Task: estimate the GGA-PBE result for InGaAl2N4 (indium gallium aluminum nitride) (P-4m2).
Answer: c33 236.8 GPa, c44 125.5 GPa, Poisson's ratio (Hill) 0.269, H_V (empirical estimate) 13.86 GPa, polycrystalline P-wave velocity 7.589 km/s and aggregate shear-wave velocity V_S 4.268 km/s

Q: What does r²SCAN give for CaPd5 (P6/mmm)?
A: The c33 is 241.9 GPa, the c44 is 53.36 GPa, the Poisson's ratio (Hill) is 0.317, the polycrystalline P-wave velocity is 4.758 km/s, the aggregate shear-wave velocity V_S is 2.462 km/s and the Debye temperature from elastic wave velocities is 313.7 K.

Task: estimate the GGA-PBE result for TiCaO2Te (P4/mmm).
Answer: c33 119.7 GPa, c44 19.56 GPa, Poisson's ratio (Hill) 0.271, polycrystalline P-wave velocity 5.824 km/s, aggregate shear-wave velocity V_S 3.264 km/s and Debye temperature from elastic wave velocities 410.2 K

Task: estimate the GGA-PBE result for SnO2 (R32).
Answer: c33 76.13 GPa, c44 10.46 GPa, Poisson's ratio (Hill) 0.391, polycrystalline P-wave velocity 3.139 km/s, aggregate shear-wave velocity V_S 1.330 km/s and Debye temperature from elastic wave velocities 149.2 K
In experiments on SnO2 (P42/mnm), the Poisson's ratio is 0.29 (single crystal, Voigt-Reuss-Hill average of ultrasonic elastic constants) and the Debye temperature is 570 K. In experiments on SnO2 (cassiterite, P42/mnm), the longitudinal speed of sound is 6.95 km/s and the transverse speed of sound is 3.4 km/s (mean value for mineral).

Q: What does LDA give for titanium arsenide (P6_3/mmc) (relaxed from P63/mmc)?
A: The c33 is 229.9 GPa, the c44 is 136.8 GPa, the Poisson's ratio (Hill) is 0.251, the polycrystalline P-wave velocity is 6.340 km/s, the aggregate shear-wave velocity V_S is 3.654 km/s and the Debye temperature from elastic wave velocities is 475.8 K.

Q: What does PBE+D3(BJ) give for 1T-platinum ditelluride?
A: The c33 is 81.09 GPa and the c44 is 47.83 GPa.

Q: What does GFN1-xTB (tight binding) give for WHfMo2S8 (tungsten hafnium molybdenum sulfide) (P-6m2) (remark: doubtful: it relaxed to a cell whose proportions differ from the given one's by over 8%)?
A: The c33 is 79.56 GPa, the c44 is 7.94 GPa and the Poisson's ratio (Hill) is 0.311.

Q: What does GGA-PBEsol give for AlGa2PAs2 (P3m1)?
A: The c33 is 150.6 GPa, the c44 is 39.08 GPa, the Poisson's ratio (Hill) is 0.253, the H_V (empirical estimate) is 6.716 GPa, the polycrystalline P-wave velocity is 5.541 km/s and the aggregate shear-wave velocity V_S is 3.184 km/s.

Q: What does GGA-PBEsol give for purple plague (P-3m1)?
A: The c33 is 253.2 GPa, the c44 is 75.82 GPa, the Poisson's ratio (Hill) is 0.307, the polycrystalline P-wave velocity is 4.410 km/s, the aggregate shear-wave velocity V_S is 2.327 km/s and the Debye temperature from elastic wave velocities is 303.1 K.
Measurements on AuAl2 (CaF2 type, Fm-3m) find a Debye temperature of 297 K (calorimetric, from 1.4-4.2 K heat capacity, low-temperature calorimetry).

Q: What does r²SCAN give for ZrN (P63/mmc)?
A: The c33 is 547.7 GPa, the c44 is 81.95 GPa, the Poisson's ratio (Hill) is 0.276, the polycrystalline P-wave velocity is 7.642 km/s, the aggregate shear-wave velocity V_S is 4.251 km/s and the Debye temperature from elastic wave velocities is 606.3 K.
In experiments on ZrN (Fm-3m), the Poisson's ratio is 0.25 and the Debye temperature is 515 K (calorimetric, heat capacity).

Task: estimate the GGA-PBE result for SrCaO2 (strontium calcium oxide) (R-3m).
Answer: c33 180.4 GPa, c44 62.30 GPa, Poisson's ratio (Hill) 0.224, polycrystalline P-wave velocity 6.492 km/s, aggregate shear-wave velocity V_S 3.872 km/s and Debye temperature from elastic wave velocities 505.8 K

Task: estimate the GGA-PBEsol result for Rb2CaZnF6 (rubidium calcium zinc fluoride) (P4/mmm).
Answer: c33 124.1 GPa and c44 25.00 GPa